At the DFT (PBEsol) level, Na2HgSe2 (space group I4/mmm) (remark: without LO-TO splitting) shows a highest optical phonon frequency at Γ of 257 cm-1.
At the rVV10 level, monoclinic PdSnS$_4$ (space group C2/m) (remark: without LO-TO splitting) shows a highest optical phonon frequency at Γ of 313 cm-1.
At the DFT (PBEsol) level, rhombohedral SrMgS$_2$O$_8$ (space group R-3) (remark: without LO-TO splitting) shows a highest optical phonon frequency at Γ of 1152 cm-1.
According to r2SCAN meta-GGA, wurtzite gallium antimonide (space group P6$_3$mc) (remark: without LO-TO splitting) has a highest optical phonon frequency at Γ of 224 cm-1. In the lab, GaSb (zinc blende, F-43m) shows a highest zone-centre phonon of 225.6 cm⁻¹ (Raman scattering).
At the DFT (PBEsol) level, cubic MgZrIrIn (space group F-43m) (+3% equibiaxial strain in (001)) (remark: without LO-TO splitting) shows a highest optical phonon frequency at Γ of 290 cm-1.
According to r2SCAN meta-GGA, trigonal Ge$_5$Si$_2$C (space group P3m1) (-0.75% uniaxial strain parallel to [11-20]) (remark: without LO-TO splitting) has a highest optical phonon frequency at Γ of 743 cm-1.
At the DFT (PBEsol) level, orthorhombic CaLaPt (space group Cmcm) (remark: without LO-TO splitting) shows a highest optical phonon frequency at Γ of 181 cm-1.
According to DFT (PBEsol), tetragonal Y$_3$Ru$_2$Ni (space group P4/mmm) (+2% equibiaxial strain in (110)) (remark: without LO-TO splitting) has a highest optical phonon frequency at Γ of 213 cm-1.